Computed values

Crystal, Space group, System, measured, Functional, Remark, Volume [Å³ per atom]
FeMnNi3, "Cmcm, orthorhombic", under 10 GPa, -, MEAM (force field), doubtful: it relaxed to a cell whose proportions differ from the given one's by over 8%, 10.9
Br5ClCsInPb, "P1, triclinic", -, -, PBEsol, doubtful, 40.3
ThSi2-type Si2Y, -, -, Si2Y (P6/mmm): volume 17.53 Å³/atom (diffraction), HSE06, -, 19.1
Mg2ZrTiO6, R3, +3% biaxial strain in the (11-20) plane, -, PBEsol, -, 11.2
GaRhTe8V3, "R3m, rhombohedral", -, -, SevenNet-0 (machine-learned potential), -, 26.0
As2GaIn, "P3m1, trigonal", -, -, PBEsol, -, 25.4
Li2SiSrTe4, "I222, orthorhombic", -, -, PBEsol, -, 29.0
GeMgO3, "R3, rhombohedral", -3.6% (0001) biaxial strain, "unstrained GeMgO3 (C2/c): volume 10.88 Å³/atom (293 K, diffraction)", r2SCAN, -, 9.0
AsIn4N2P, "Aem2, orthorhombic", -, -, r2SCAN, -, 20.6
NiCo3Si8, Cmmm, -1.6% biaxial strain in the (001) plane, -, LDA, -, 12.0
Bi2KOP2Rb, "I4mm, tetragonal", -, -, r2SCAN, -, 27.6
CdHgS2, "P4/mmm, tetragonal", -, -, HSE06, -, 20.7
WMo2S2Te4, P3m1, -, -, PET-OMAD-S+D3(BJ) (machine-learned potential), -, 21.2
As2La4TeW, "P2/m, monoclinic", -, -, HSE06, -, 30.4
GeIr4La2Si3, "P-4m2, tetragonal", -, -, PET-OMat-S (machine-learned potential), -, 18.1
CdSn4Te5, I4/mmm, -, -, PET-MAD-S 1.6 (machine-learned potential), -, 31.6